Simulation summary

Within PBEsol, the neutral point defect V_As in CrZn3As2Cl2 (Cmm2, no. 35) (cell size N_atoms = 32) is found to have a density of states within about 0.4 eV of the Fermi energy of 0.217 states/eV per atom, a spin polarization near the Fermi level of 80.09 %, a total spin moment per cell of 15 Bohr magnetons and a maximum site-projected spin moment of 3.383 Bohr magnetons.

As measured, bulk LiBiO3 (Pccn) has a band gap of 1.63 eV. Within PBE, the (11-20) surface of LiBiO3 (R-3c) (8.2 Å film) is found to have a computed E_gap of 0.2 eV.

Within rev-vdW-DF2, the neutral point defect N_i in geversite (PtSb2) (cell size N_atoms = 24) is found to have a density of states within about 0.4 eV of the Fermi energy of 0.254 states/eV per atom.

Cs2ZrPAs (Immm, no. 71) was studied in LDA, where its density of states within about 0.2 eV of the Fermi energy equals 1.124 states/eV per atom.

C54 TiGe2 (Fddd) was studied in r2SCAN (remark: doubtful: it includes the strain energy of another functional's geometry), where its E_form equals -0.4 eV atom⁻¹.

Within MACE-MPA-0 (machine-learned potential), LaAlTa2O8 (Cm, no. 8) is found to have a cell volume per atom of 15 Å³/atom.

Within PBEsol, the neutral point defect H_i in tetragonal LiH2N (pure-element reservoirs, 64-atom supercell) is found to have a ΔE_f of 1.8 eV.

Measurements on WS2 (R3m) find an ionisation energy of 5.74 eV (film, 1 layer). Within PBE+D3(BJ), a sheet of 3R-WS2 (R3m) (3 layers) (remark: doubtful) is found to have an E_vac − E_VBM of 5.0 eV.

A 2D sheet of TaNI (P3m1, no. 156) (number of layers: 1) was studied in vdW-DF-cx, where its WF equals 3.8 eV.

Within PBEsol, the neutral point defect V_As (site 7 of 7) in InGaAl5As7 (P1, no. 1) (cell size N_atoms = 28) (remark: doubtful) is found to have a total spin moment per cell of 0.447 Bohr magnetons and a maximum site-projected spin moment of 0.171 Bohr magnetons.

A 2D sheet of MgMnZn2Cl8 was studied in PBE, where its E_vac − E_VBM equals 6.4 eV.

Within SevenNet-l3i5 (machine-learned potential), Fe substituting for Co in HfCo2 (Fd-3m) (1 in 16) is found to have a substitutional energy of 0.0 eV.